Computed values

When Cd3MgO4 [Pm-3m, #221] is calculated with PBE+D3(BJ), the bulk modulus is 140 GPa.

When the (110) SnTe4Ti surface [Imma, #74] (11.4-Å-thick slab) is calculated with PBE+rVV10L (remark: doubtful: it includes the strain energy of another functional's geometry), the surface energy is 0.30 J/m².

When B1 InN is calculated with PW91 (remark: doubtful), the density of states within about 0.4 eV of the Fermi level is 0.041 states/eV per atom.

We ran r2SCAN+rVV10 on a thin film exposing the (010) face of BaS2Sn (ca. 12 Å thick) and found that its electron affinity is 1.78 eV.

When wurtzite ZnS [P63mc] (under -1% of biaxial strain in the (0001) plane) is calculated with PBE, the lattice constant a is 3.808 Å and the lattice constant c is 6.335 Å. Measurements on unstrained ZnS (wurtzite 2H, P63mc) find a = 3.82, c = 6.26 Å (synthetic).

When a substitutional boron impurity at the carbon site in β-CK2O3 [C2/c, #15] (25% B-doped) is calculated with r2SCAN, the lattice constant a is 5.613 Å, the lattice constant b is 10.11 Å, the lattice constant c is 6.754 Å, the mean distance from the doped site to its 3 nearest neighbours is 1.358 Å and the change in volume per atom is 1.129 %.

We ran HSEsol on Hf2KLaO6 [Imm2, #44] and found that its calculated smallest direct gap is 5.664 eV.

We ran PBE on Co3FeNi3Pd2 [P31m, #157] and found that its density of states within about 0.4 eV of the Fermi level is 1.060 states/eV per atom, its spin polarisation near the Fermi level is -63.62 % and its largest spin moment on one atom is 2.793 μB.

We ran HSE03 on a neutral copper-site vacancy in AlCu2GaO4 [C2/m, #12] (biaxial ε_∥ = +2.4% on (10-10), 32 atoms/cell) and found that its calculated widest gap near the Fermi level is 1.805 eV, its calculated gap between filled and empty levels is 0.000 eV, its net spin moment of the cell is 1 μB and its largest spin moment on one atom is 0.319 μB. When undoped CuAl0.5Ga0.5O2 (alloy, R-3m) is measured, the band gap is 2.84 eV (optical absorption).

We ran MS2 on IrPt3Si4 [Cm, #8] and found that its density of states within about 0.4 eV of the Fermi level is 0.225 states/eV per atom.

We ran r2SCAN on Si2Sn [C2/m, #12] and found that its formation energy is 0.10 eV per atom.

We ran r2SCAN on Sb substituting for Sn in SnGe7 [Amm2] (1 in 4) and found that its lattice constant a is 4.108 Å, its lattice constant b is 8.233 Å, its lattice constant c is 11.63 Å, its mean distance from the doped site to its 4 nearest neighbours is 2.638 Å and its change in volume per atom is 0.959 %.

We ran PBE on the (010) surface of HgZn3S4 [Cm] (3.9 Å film) and found that its ionization energy is 6.18 eV.

We ran PBE on a neutral silicon antisite on the titanium site (next to 8 Si and 4 V) in Si4TaTi2V [Pmm2, #25] (32-site supercell) and found that its mean outward shift of the defect site's first shell of neighbours is -0.008 Å and its largest shift of a host atom is 0.178 Å.

We ran HSE06@PBE on NbO8TaY2 [C2, #5] and found that its calculated widest gap near the Fermi level is 5.644 eV and its calculated gap between filled and empty levels is 5.644 eV.

When a free-standing 2D crystal of O6Pb2Sn3Sr is calculated with r2SCAN (remark: doubtful), the ionization energy is 3.13 eV.

We ran PBE on Bi substituting for Si (site 1 of 3) in 6H-SiC [P63mc] (1 in 24) and found that its lattice constant a is 3.123 Å, its lattice constant c is 15.33 Å, its mean distance from the doped site to its 4 nearest neighbours is 2.164 Å and its change in volume per atom is 2.794 %.

We ran r2SCAN on a thin film exposing the (001) face of Si2W (~8 Å thick, outermost Si replaced by As) and found that its density of states within about 0.2 eV of the Fermi level is 0.666 states/eV per atom.

When Sb substituting for Hf in HfTiS4 [P-3m1] (25% Sb) is calculated with PBE+D3(BJ), the lattice constant a is 3.524 Å, the lattice constant c is 11.26 Å, the mean distance from the doped site to its 6 nearest neighbours is 2.570 Å and the change in volume per atom is 1.664 %.

We ran PBE on the (11-20) CuPSr surface [P6_3/mmc, #194] (6.2-Å-thick slab) and found that its mean distance to the nearest neighbour is 2.533 Å, its distance between the film's outermost nuclei is 4.238 Å and its shortest distance between two atoms is 2.263 Å.

We ran PBE on the (110) CsF2K surface [P4/mmm, #123] (8.8-Å-thick slab) and found that its surface energy is 0.09 J/m².

We ran MACE-MPA-0+D3(BJ) (machine-learned potential) on a neutral magnesium-site vacancy in MgO2Zn [R-3m, #166] (32-atom supercell, elemental reference states) and found that its formation energy is 6.34 eV.

When the neutral cadmium self-interstitial in K2NiF4-type CdCl4Rb2 (35-atom supercell, elemental reference states) is calculated with PET-OMat-S (machine-learned potential), the formation energy is 1.10 eV.

When the (10-10) wurtzite AlSb surface (11.3-Å-thick slab) is calculated with PBE0@PBE, the electron affinity is 3.29 eV. As measured, AlSb (zincblende, F-43m) has an electron affinity of 3.53 eV (single crystal).

When BiInO8SbTa [Cm, #8] is calculated with HSE06@PBE, the calculated band gap is 3.46 eV.

When the (0001) surface of ScSn3 [P63/mmc] (11.3 Å film) is calculated with PET-OMAD-S (machine-learned potential), the surface energy is 0.39 J/m².

We ran MACE-MPA-0 (machine-learned potential) on MgZnGeS4 [Imma] and found that its formation energy is -0.60 eV per atom.

We ran PBEsol on MgGeN2 [P3m1] and found that its volume is 12.0 Å³ per atom.

When a free-standing 2D crystal of CrS3Si is calculated with PBE (remark: not the ground state), the mean distance to the nearest neighbour is 2.223 Å, the height between the outermost atoms is 3.078 Å, the lattice constant a is 5.942 Å and the mean distance from S to its 3 nearest neighbours is 2.359 Å.

We ran PBE on MnV2 [P-3m1, #164] and found that its lattice constant a is 4.054 Å and its lattice constant c is 2.596 Å.

When a free-standing 2D crystal of NbSe4W [Cm, #8] (2-layer-thick film) is calculated with rev-vdW-DF2, the density of states within about 0.2 eV of the Fermi level is 0.543 states/eV per atom.

When cubic ClCsO4 [F-43m, #216] is calculated with r2SCAN (remark: doubtful), the formation energy is -0.74 eV per atom. Measurements on ClCsO4 (Pnma) find a formation enthalpy of -443.1 kJ/mol (298 K).